First-principles data

When a free-standing 2D crystal of 2H-WTe₂ (number of layers: 1) is calculated with PBE0@PBE, the electron affinity is 2.92 eV.
We ran r²SCAN on K₆CSe (C2/m, No. 12) and found that its calculated band gap is 0.00 eV.
We ran r²SCAN on a Si atom occupying a Sb lattice site (site 1 of 2) in In₇As₄Sb₃ (P1, No. 1) (1 in every 6 substituted) and found that its lattice constant a is 6.266 Å, its lattice constant b is 7.673 Å, its lattice constant c is 9.883 Å, its mean distance from the doped site to its 4 nearest neighbours is 2.593 Å and its change in volume per atom is -2.087 %.
When YNbO4 (P2/c) is calculated with PBE0@PBE, the calculated band gap is 6.11 eV. In experiments on YNbO4 (monoclinic fergusonite, C2/c), the band gap is 4.55 eV (powder, UV-vis diffuse reflectance).
When a Li₃As(111) slab (Pm3̄m, No. 221) (thickness t = 11.4 Å) is calculated with LDA (remark: doubtful: it includes the strain energy of another functional's geometry), the surface energy is 0.62 J/m2.
When the (010) surface of TaNbAsP (Imm2) (5.2 Å film) is calculated with rev-vdW-DF2 (remark: doubtful: it includes the strain energy of another functional's geometry), the surface energy is 2.79 J/m2.
We ran BLYP on a TiSi(100) slab (Cmmm, No. 65) (thickness t = 14.5 Å) (remark: doubtful: it includes the strain energy of another functional's geometry) and found that its surface energy is 0.94 J/m2.
We ran PET-OMat-S (machine-learned potential) on Co₃NiAg₄Cu₈ (P3m1, No. 156) and found that its bulk modulus is 132 GPa.
We ran PBEsol on a Si atom occupying a C lattice site in Cr₃TaCN₃ (P3m1, No. 156) (1 in every 4 substituted) and found that its density of states within about 0.4 eV of the Fermi level is 0.496 states/eV per atom.
We ran PBE+D3+SOC on a free-standing 2D crystal of ordered GaTe₀.₅Se₀.₅ (P3m1, No. 156) (2 layers thick) and found that its calculated band gap is 0.85 eV. In experiments on GaTe0.5Se0.5 (alloy, monoclinic, C2/m), the band gap is 1.8 eV (nanostructure, photoluminescence).
When a PtNiSi₂(010) slab (Pmc2₁, No. 26) (thickness t = 5.7 Å) is calculated with LDA, the work function is 5.03 eV.
When a monoclinic CoGe(100) slab (thickness t = 5.8 Å) is calculated with BLYP, the work function is 4.16 eV.
We ran rVV10 on a free-standing 2D crystal of GeSb₂Se₂Te₂ (R3m, No. 160) (2 layers thick) and found that its mean distance to the nearest neighbour is 2.934 Å, its height between the outermost atoms is 24.68 Å and its mean spacing of the layers is 13.75 Å.
We ran PBEsol on a SnO₂(0001) slab (P3₂21, No. 154) (thickness t = 14.6 Å) and found that its ionization energy is 7.40 eV. Experiment gives SnO2 (rutile, P42/mnm) an ionisation energy of 8.5 eV.
We ran r²SCAN on a neutral vacancy on the Sb sublattice (site 1 of 6) in InGa₄AlSb₆ (P3m1, No. 156) (36-atom cell, chemical potentials of the pure elements) (remark: doubtful) and found that its defect formation energy is 3.22 eV.
When Janus SnSSe (P3m1, No. 156) is calculated with PBE+D3(BJ), the mean electron mass is 0.32 m_e.
When a B20 AuBe(001) slab (thickness t = 4.7 Å) is calculated with PET-MAD-S 1.6 (machine-learned potential), the surface energy is 1.11 J/m2.
We ran PBE on a NbMn(010) slab (Cmmm, No. 65) (thickness t = 4.5 Å) and found that its mean distance to the nearest neighbour is 2.488 Å, its distance between the film's outermost nuclei is 2.459 Å and its shortest distance between two atoms is 2.364 Å.
We ran PBEsol on a TiSnS₄(110) slab (Imma, No. 74) (thickness t = 7.5 Å) and found that its ionization energy is 6.10 eV.
We ran LAK on a neutral C interstitial in Hf₂NbCN₂ (P3m1, No. 156) (supercell of 24 atoms) and found that its density of states within about 0.4 eV of the Fermi level is 0.270 states/eV per atom.
We ran PBEsol on a LuYOsAg(110) slab (F4̄3m, No. 216) (thickness t = 9.7 Å) and found that its surface energy is 1.42 J/m2.
When neutral antisite S on the W sublattice (site 1 of 3) in TaW₃S₇Se (P3m1, No. 156) (supercell of 36 atoms) is calculated with PBE+D3(BJ), the density of states within about 0.4 eV of the Fermi level is 0.267 states/eV per atom.
We ran optB88-vdW on a Ga₂Ta₃(100) slab (P4/mbm, No. 127) (thickness t = 6.8 Å) (remark: doubtful: it includes the strain energy of another functional's geometry) and found that its surface energy is 2.74 J/m2.
We ran rev-vdW-DF2 on a slab model of the (010) surface of CoCuSi₂ (approximately 11 Å thick, indexed in the ordered unit cell, with Li on the outermost Cu sites) and found that its work function is 2.75 eV.
We ran HSE06 on ordered Sn₀.₂₅Si₀.₇₅O₂ (Cmmm, No. 65) and found that its calculated widest gap near the Fermi level is 5.312 eV and its calculated gap between filled and empty levels is 5.312 eV.
When RbAuBr3 (C2/m) is calculated with SevenNet-0+D3(BJ) (machine-learned potential), the volume is 32.7 Å³/atom. As measured, RbAuBr3 (C2/m) has a volume of 33.93 Å³/atom (diffraction).
When a Bi atom occupying a Ge lattice site in ordered Ge₀.₁₂₅Si₀.₈₇₅ (Pm, No. 6) (1 in every 4 substituted) is calculated with PBE, the substitution energy is 1.54 eV.
When BaGa4Sn (P3m1) is calculated with r²SCAN, the volume is 24.3 Å³/atom.
When Li₂TaNbO₆ (R3̄, No. 148) is calculated with PBEsol, the mean electron mass is 0.61 m_e.
We ran PBEsol on FeCo7 (P4/mmm) and found that its lattice constant a is 3.471 Å and its lattice constant c is 6.973 Å.
We ran PBE on a Pt₂Si(100) slab (I4/mmm, No. 139) (thickness t = 5.9 Å) (remark: doubtful: it includes the strain energy of another functional's geometry) and found that its surface energy is 1.52 J/m2.
We ran PBEsol on a neutral vacancy on the Ta sublattice in TaMo₂B₆ (P6/mmm, No. 191) (supercell of 36 atoms) and found that its mean outward shift of the defect site's first shell of neighbours is -0.057 Å and its largest shift of a host atom is 0.058 Å.